First-principles data

C₃IN (P2₁/m) by RS-DDH => computed smallest direct gap 5.514 eV
MgTiRhAl (F-43m) by MS1 => computed smallest direct gap 1.329 eV
BeZn₂Se₂Te (P3m1) by LC-ωPBE => computed smallest direct gap 7.007 eV
RbICl₂ (P6₃/mmc) by DD-RSH-CAM => computed smallest direct gap 5.769 eV
ordered Ba₀.₅Sr₀.₅Ge₂As₂ (P2/m) by HSE06 => computed smallest direct gap 0.165 eV
Ba₂AuO₂Cl (R-3m), (11-20) biaxial strain, ε = -1% by DSH+SOC => computed smallest direct gap 4.951 eV
InGeO₃ (P-31m) by LDA => computed smallest direct gap 1.822 eV
Mg₂Zn₅S₇ (R3m) by CAM-B3LYP => computed smallest direct gap 6.262 eV
MgCd₅Te₆ (C222), shear strain of +3% between the [010] and [001] directions by DD-r2SCANH => computed smallest direct gap 2.082 eV
BeTe (F-43m) by HSE06 => computed smallest direct gap 4.498 eV; vs observed: smallest direct gap 4.1 eV (zinc blende, 300 K, optical reflection)
InBr (Cmcm) by AM05 => computed smallest direct gap 1.162 eV; vs observed: smallest direct gap 2.33 eV (2 K, polarised reflection)
HfTi2SiO8 (Cmm2), at 3 GPa by HLE17 => computed smallest direct gap 1.969 eV